DFT-PBEsol gives Th4N2Bi2SO in No. 21 a cell volume per atom of 23 Å³/atom.

DFT-r2SCAN gives a Fe atom occupying a Ru lattice site in Ru2Co3Cu5 in No. 187 (25% Fe substitution) a lattice constant a of 2.573 angstrom, a c-axis lattice parameter of 20.48 angstrom, an average distance from the dopant site to its 12 nearest neighbors of 2.512 angstrom and a ΔV_atom/V_atom of -0.660 %.

DFT-HSE06 gives a Ge atom occupying a Ga lattice site (next to 3 As and 1 P) in Ga3Al3P2As4 in No. 25 (sublattice concentration 1/6) (remark: doubtful: it includes the strain energy of another functional's geometry) a substitution energy of 1.9 eV.

mBEEF gives CrFe4Al6 in No. 71 (remark: doubtful: it includes the strain energy of another functional's geometry) a formation energy referenced to the Immm phases of Fe5Al6 and Cr5Al6 of 3.832 meV atom⁻¹.

optB88-vdW predicts that a neutral vacant Se site (site 4 of 4) in Zr5S2Se8 in No. 12 (30-atom cell, chemical potentials of the pure elements) (remark: doubtful: it includes the strain energy of another functional's geometry) has a defect formation enthalpy ΔHf of 3.2 eV.

DFT-r2SCAN gives a LaScO3(11-20) slab in No. 187 (thickness t = 11.9 Å) a computed band gap Eg of 1.2 eV. Experimentally, bulk LaScO3 (Pnma) has a band gap of 6.0 eV (onset of optical conductivity).

DFT-r2SCAN gives CoInAgCu2 in No. 63 (remark: doubtful: the cell and its end members may not have kept one structure) a formation energy referenced to the I4/mmm phases of CoAg2Cu2 and CoIn2Cu2 of -53.95 meV atom⁻¹.

AM05 predicts that an Au atom occupying a Ni lattice site in ScNi2Al3 in No. 194 (sublattice concentration 1/16) (remark: doubtful: it includes the strain energy of another functional's geometry) has a substitution energy of 0.4 eV.

vdW-DF2 gives a Ti atom occupying a vanadium lattice site in V2Ir9Zn in No. 123 (sublattice concentration 1/8) (remark: doubtful: it includes the strain energy of another functional's geometry) a substitution energy of -0.9 eV.

r²SCAN+rVV10 gives a neutral Cr-on-P antisite in CrVP2O8F2 in P-1 (28-atom cell) (remark: doubtful) a computed widest DOS gap near the Fermi level EF of 0.605 eV.

DFT (LDA) predicts that K2NaP in No. 186 has a formation energy from the elements of -0.3 eV/atom.

DFT-r2SCAN gives a neutral vacant Te site in CsCrTe2 in No. 166 (supercell of 28 atoms) a net magnetic moment of the simulation cell (spin only) of 23 μ_B and a largest on-site spin moment of 3.719 μ_B.